Crystal; Symmetry; System; measured; Method; Remark; Result
TiTaZn2; P4/mmm; -; -; HSE06 hybrid DFT; -; volume 15.8 Å³/atom
copper molybdate-III; -; -1.5% biaxial strain in the (010) plane; unstrained CuMoO4 (P-1): volume 11.13 Å³/atom (diffraction); GGA-PBEsol; not the ground state; volume 10.8 Å³/atom
Hf4NiAl; I422; -; -; r2SCAN meta-GGA; -; "mass density 11.72 g/cm3; avg. NN distance r_NN 2.725 Å; a-axis length 6.718 Å; lattice parameter c 5.020 Å; average Hf-site bond length (15 nearest neighbors) 3.192 Å"
Zr2Ti2GeSi; P4mm; +1% biaxial strain in the (001) plane; -; HISS; -; calculated electronic band gap 0.00 eV
HInSe2; R3m; -; -; rSCAN; -; calculated electronic band gap 1.50 eV
Rb4RuO4; C2/m; +1.12% shear strain between [100] and [010]; -; HSE06 hybrid DFT; -; lowest Γ-point phonon frequency excluding acoustic modes (imaginary reported as negative) 71.31 cm⁻¹
HfZrCu; P4/mmm; -; -; GGA-PBEsol; -; intrinsic resistivity at 300 K 31.3 μΩ-cm
Cd2MnI6; P-31m; on the lattice of Ca2MnI6; -; r2SCAN+rVV10; without LO-TO splitting; ω_max(Γ) 142 cm⁻¹
MgYIr2Ga2; P-3m1; +1% biaxial strain in the (0001) plane; -; GGA-PBEsol; -; "electronic density of states near the Fermi level (within about 0.2 eV) 0.315 states/eV per atom; total energy per atom referenced to zero strain 2.738 meV/atom; average in-plane stress (tensile positive) 2.563 GPa"
LaAuOSe; P4/nmm; -; -; DFT-LDA; doubtful: the gap is so narrow that the bands may be inverted; average electron effective mass 0.13 m0
YScPd2Ga2; P-3m1; -; -; GGA-PBEsol; without LO-TO splitting; ω_max(Γ) 231 cm⁻¹
CoPtFe; Imm2; -; -; GGA-PBEsol; -; E_form -0.07 eV/atom
Cu3Au-type Ni3Mn; -; on the lattice of Ni3Pd; -; DFT-LDA; -; lowest Γ-point phonon frequency excluding acoustic modes (imaginary reported as negative) 198.1 cm⁻¹
CdIn2S4; P-42m; -; CdIn2S4 (Fd-3m): electronic permittivity 6.5, refractive index 2.55; N12; -; "lowest Γ-point phonon frequency excluding acoustic modes (imaginary reported as negative) 53.27 cm⁻¹; average electronic part of the relative permittivity 5.457; n_∞ (orientational average) 2.336"
BSi2As; I-42d; at 4.5 GPa; -; vdW-DF3-opt2; without LO-TO splitting; ω_max(Γ) 768 cm⁻¹
As; P-3m1; -; As (R-3m): volume 21.33 Å³/atom (78 K, diffraction); optPBE-vdW; -; volume 26.8 Å³/atom